crystal  space group  system  functional  result  experiment
Zr4Ir7Sn6  No. 229  -  r2SCAN  closest Ir–Sn contact distance 2.67 angstrom; closest Zr–Ir contact distance 3.03 angstrom  -
V3WIr4  No. 65  193Ir Mössbauer spectrum  r2SCAN  ⟨δ⟩ relative to Ir metal 1.18 mm/s  -
Au4In2AlSn3  P3m1  -  r2SCAN  number of electrons in occupied 5d states per Au atom 9.6; mean energy of the filled gold 5d states measured from the Fermi level -5.42 eV; number of electrons in occupied 5s states per In atom 1.3; mean energy of the filled indium 5s states measured from the Fermi level -5.67 eV; number of electrons in occupied 5p states per In atom 2.0; mean energy of the filled indium 5p states measured from the Fermi level -4.01 eV  -
BaYMg2Au4  R-3m  -  r2SCAN  theoretical energy gap including spin-orbit interaction 0.00 eV  -
Rb2CuNiO4  No. 43  -  r2SCAN+U  hull distance 99 meV atom⁻¹; calculated density 3.50 g/cc  -
BaSr2GeI8  No. 10  -  r2SCAN+rVV10  hull distance 75 meV atom⁻¹; E_coh 3.32 eV atom⁻¹; calculated density 4.32 g/cc; SOC-corrected formation energy -1.482 eV atom⁻¹  -
ZrRh3Ge2  No. 194  -  r2SCAN  magnitude of e²qQ/h at the Ge site 32.8 MHz; highest-frequency Ge NQR line 5.46 MHz  -
Fe2NiAl  No. 123  -  r2SCAN+SOC  spin part of the magnetisation 1.31 T  Fe2NiAl (inverse Heusler, Hg2CuTi type, F-43m): saturation moment per atom 1.115 μB (SQUID magnetometry)
NbOIBrCl  No. 5  -  r2SCAN+rVV10  main component Vzz of the EFG tensor at Br 15.6 ×10²¹ V/m²; ηQ(Br) 0.92; magnitude of e²qQ/h at the Br site 116 MHz; highest-frequency Br NQR line 65.9 MHz; main component Vzz of the EFG tensor at Cl -11.2 ×10²¹ V/m²; ηQ(Cl) 0.37  -
Bi2MgTiO6  No. 99  -  r2SCAN  m*_DOS (electrons) 0.36 m0; NC (300 K) 5.4e+18 cm^-3; ΔE to next CB 0.96 eV; hole eff. mass 0.75 m0; effective hole mass for density of states calculations 1.8 m0; Nv at room temperature 6e+19 cm^-3  -
K3Na2TlF9  No. 164  -  r2SCAN  (ρλ)_max (worst transport axis) 958 ×10⁻¹⁶ Ω m²; spin polarization of the current -100 %  -
Ce2ThO6  No. 71  -  r2SCAN shifted to the HSE06 gap  direct absorption edge (α = 1 μm⁻¹) 3.61 eV; theoretical absorption onset energy minus bandgap 0.15 eV; direct absorption edge (α = 10 μm⁻¹) 3.75 eV; absorption coefficient at 589 nm from direct transitions 0.00 per μm; ideal PCE at 0.5 μm absorber thickness (direct transitions only) 0.8 %  -
Pt14CuGe  No. 65  -  r2SCAN  width of the hyperbolic region 0.00 eV; average interband contribution to Im(ε) in the 800–2500 nm range 54  -
IrCuGe4  No. 140  -  r2SCAN  ħω_p (intraband, unscreened) 2.76 eV; minimum unscreened plasma energy over polarizations 1.85 eV; lowest-energy plasmon 17.96 eV; solar-weighted absorptance of an optically thick sample 43 %; luminous transmittance of a 10 nm thick film 15 %; width of the hyperbolic region 0.00 eV  -
Rb3KTe2  P-4m2  -  r2SCAN+rVV10  closest K–Te contact distance 3.61 angstrom; closest Rb–Te contact distance 3.61 angstrom  -
YScFe10  No. 47  -  r2SCAN  mean net atomic charge of Y from Bader analysis 1.66 e; mean net atomic charge of Sc from Bader analysis 1.60 e; mean net atomic charge of Fe from Bader analysis -0.33 e  -